Computed values

[PET-OMat-S (machine-learned potential)] Li2AgBi (F-43m), +1% uniaxial strain along [001]: mean atomic volume = 20.1 Å³ per atom [experiment: unstrained Li2AgBi (F-43m): volume 19.10 Å³/atom (diffraction)]
[DFT-PBE] Fe2Pt3Ni3 (#12): net spin moment = 1.06 μB per atom
[GLLB-SC] HfSiO4 (hafnium silicate) (#113), under an applied pressure of 5 GPa: computed E_gap = 6.11 eV [experiment: HfSiO4 (amorphous) at ambient pressure: band gap 6.0 eV]
[DFT (r2SCAN)] VCuI2F (P2/m): largest local spin magnetic moment μ_spin = 2.074 μB
[AM05] Sr3Zr2TiO9 (#65), [010], [100] shear strain component = +2.25%: CBM effective mass = 0.66 m₀
[DFT-PBE] ordered HgS0.25Se0.25Te0.5 (#156), +0.8% uniaxial strain parallel to [0001]: strain energy per atom = 0.333 meV per atom, uniaxial tensile stress (negative in compression) = 0.406 GPa
[DFT-PBEsol] Li2PbPAs (P4mm): E_form = -0.09 eV/atom
[PET-OMat-S (machine-learned potential)] TiFe3 (P4/mmm): E_form = -0.19 eV/atom
[GW (G0W0 from PBE)] SnSi3 (P-4m2), +1.8% shear strain between [100] and [001]: computed Eg (direct) = 0.861 eV
[PBE+D3(BJ)] GeSSe (#156), +2% uniaxial strain parallel to [11-20]: near-Fermi-level density of states (DOS, window half-width ≈ 0.2 eV) = 0.210 states/eV per atom, strain energy per atom = 2.224 meV per atom, uniaxial tensile stress (negative in compression) = 1.753 GPa
[DFT-PBEsol] AgCo3 (#221): net spin moment = 1.32 μB per atom
[PBE0@PBE] wurtz-stannite Li2CdSnS4, (001) in-plane biaxial strain of +1.2%: computed E_gap = 3.64 eV [experiment: unstrained Li2CdSnS4 (Pmn21): band gap 3.26 eV (powder, diffuse reflectance)]
[DFT-PBE] Zr3Fe2SiP2 (#63): lattice parameter along the a axis = 3.785 Å, b lattice parameter = 10.03 Å, length of lattice vector c = 12.76 Å
[PET-OMAD-S (machine-learned potential)] Hf2Si2PI (#99) (remark: without LO-TO splitting): highest-frequency Γ mode without LO–TO splitting = 358 cm-1
[PBE+D3(BJ)] ordered LiGaSe1.5Te0.5 (#156): E_form = -0.48 eV/atom
[DFT-PBE] GaAl2N3 (#36), lattice fixed to that of InAl2N3 (remark: without LO-TO splitting): highest-frequency Γ mode without LO–TO splitting = 623 cm-1